| formula | space group | system | functional | remark | result | measured |
|---|---|---|---|---|---|---|
| HfWO4 | P4/mmm | - | RPBE | - | DOS within ~0.2 eV of E_F 0.791 states/eV per atom | - |
| AuPSn2O6 | Pmm2 | - | HSE06@PBE | - | computed smallest direct gap 1.323 eV | - |
| Zr2CN | Fmmm, #69 | - | PBE | doubtful: it includes the strain energy of another functional's geometry | ΔE relative to the Pmmn configuration -0.508 meV per atom | - |
| rock-salt NaCl | Fm-3m, #225 | under an applied pressure of 3 GPa | r²SCAN | - | unit-cell edge length a 5.425 Å; mass density 2.432 g/cc; mean nearest-neighbour distance 2.712 Å; distance from sodium to the closest atom in its first coordination shell 2.712 Å; maximum distance from Na to its first-shell neighbors 2.712 Å; volumetric strain -8.417 % | NaCl (cubic, Fm-3m) at ambient pressure: a = 5.64 Å; NaCl (face-centred cubic, Fm-3m) at ambient pressure: density 2.16 g/cm³ |
| InSc4Y2N7 | Cm, #8 | uniaxial strain ε = -2.25% along [100] | mBJ | - | electron band mass 0.42 m_e | - |
| ordered Ge0.125Sn0.875 | P-43m, #215 | - | PBE | - | E_f 0.0 eV/atom | - |
| layered hexagonal AlN | P63/mmc | -1.5% biaxial strain in the (10-10) plane | r²SCAN | without LO-TO splitting | highest Γ-point phonon frequency 724 cm-1 | AlN (F-43m): highest zone-centre phonon 646 cm⁻¹ (film, infrared spectroscopic ellipsometry) |
| AuCoSi2 | Pmn21, #31 | uniaxial strain ε = -1.2% along [100] | PBE | - | computed bandgap 0.0 eV | - |
| Ge2BiGaTe5 | P3m1, #156 | ordering with P3m1 symmetry, 30% of pairs unlike | optB86b-vdW | - | DOS within ~0.4 eV of E_F 0.342 states/eV per atom | - |
| Na5Cl4Br | R-3m | +2.4% biaxial strain in the (0001) plane | LDA | - | volume 22 Å3/atom | - |
| Cd2AsI | P3m1 | - | PBE+D3(BJ) | doubtful | G_H 5.28 GPa; aggregate Young's modulus Y (VRH) 14.89 GPa; elastic tensor component C11 51.08 GPa; elastic tensor component C12 42.48 GPa; elastic tensor component C13 10.21 GPa; elastic tensor component C33 36.94 GPa | - |
| CaPbS2 | P4/mmm | on the lattice of CaPbSe2 | HSE06@PBE | - | computed bandgap 1.5 eV | - |
| MnCe2N2Cl2 | I4/mmm, #139 | +3% axial strain along [001] at fixed cross-section | PBEsol | doubtful | magnetic moment 0.2 μ_B/atom | - |
| CdSiSeTe2 | R3m, #160 | under biaxial strain of -2.4% in the (0001) plane | rVV10 | - | out-of-plane strain normal to (0001) 2.021 % | - |
| WP | P63mc, #186 | - | PBE | - | DOS within ~0.2 eV of E_F 0.656 states/eV per atom | - |
| ordered GeTe0.5Se0.5 | Pmc21, #26 | - | rVV10 | - | volume 28 Å3/atom | - |
| TiGe2 | Cmcm | - | r²SCAN | - | volume 16 Å3/atom | TiGe2 (Fddd): volume 15.97 Å³/atom (diffraction) |
| RuNiAl2 | P4/mmm | +2% biaxial strain in the (001) plane | PBEsol | - | unit-cell edge length a 3.033 Å; c-axis lattice parameter 5.593 Å; mass density 6.899 g/cc; mean nearest-neighbour distance 2.559 Å; distance from ruthenium to the closest atom in its first coordination shell 2.557 Å; maximum distance from Ru to its first-shell neighbors 3.033 Å | - |
| SnHfSiGeTe8 | - | 2D form | revPBE | doubtful: it includes the strain energy of another functional's geometry | E_f -0.3 eV/atom | - |
| In2NAs | P3m1, #156 | - | SevenNet-l3i5 (machine-learned potential) | - | volume 22 Å3/atom | - |
| ordered YSc0.5In0.5N2 | P4mm, #99 | - | PBEsol | - | hole effective mass (harmonic mean over directions) 0.365 m_e | - |
| Ti3TaSi4 | Pmmm, #47 | +1.6% equibiaxial strain in (001), other strain components zero | PET-OMAD-S (machine-learned potential) | - | energy difference ΔE with respect to the unstrained lattice 6.799 meV per atom; ⟨σ_∥⟩ (tension positive) 4.585 GPa | - |
| Zn2RbBO3H2 | R32, #155 | - | r²SCAN | - | computed smallest direct gap 4.809 eV | - |
| Ni3Pd | Pmmn | spins ferromagnetic | r²SCAN | doubtful: it includes the strain energy of another functional's geometry | E_f 0.1 eV/atom | - |
| CsCl-type LaZn | Pm-3m | - | PET-MAD-S 1.6 (machine-learned potential) | - | G_H 14.91 GPa; aggregate Young's modulus Y (VRH) 40.10 GPa; elastic tensor component C11 54.36 GPa; elastic tensor component C12 37.39 GPa; elastic tensor component C44 21.74 GPa; Poisson's ratio (Hill) 0.345 | - |
| InZr2S3 | P-3m1, #164 | under an applied pressure of 1 GPa | revPBE | - | DOS within ~0.2 eV of E_F 0.465 states/eV per atom | - |
| Sn2PbSi5 | Pm | +3.6% biaxial strain in the (001) plane, other dimensions held | GFN1-xTB (tight binding) | - | energy difference ΔE with respect to the unstrained lattice 29.06 meV per atom; ⟨σ_∥⟩ (tension positive) 4.431 GPa | - |
| ordered Cd0.5Zn0.5SnO3 | R3, #146 | uniaxial strain ε = +1.5% along [0001] | MACE-MPA-0 (machine-learned potential) | - | volume 13 Å3/atom | - |
| GaKF4 | I-4m2, #119 | - | PET-MAD-S 1.6 (machine-learned potential) | - | G_H 15.20 GPa; aggregate Young's modulus Y (VRH) 38.64 GPa; elastic tensor component C11 56.01 GPa; elastic tensor component C12 19.98 GPa; elastic tensor component C13 16.91 GPa; elastic tensor component C33 38.73 GPa | - |
| Ni2CoSi6 | I4/mmm, #139 | - | MS2 | - | volume 13 Å3/atom | - |
| cubic InAs | F-43m, #216 | uniaxial strain ε = +2% along [111] | LDA | - | lowest zone-center optical phonon frequency (negative if imaginary) 210.7 cm-1 | - |
| SnMoS4 | P-4m2, #115 | - | SCAN | - | DOS within ~0.2 eV of E_F 0.780 states/eV per atom | - |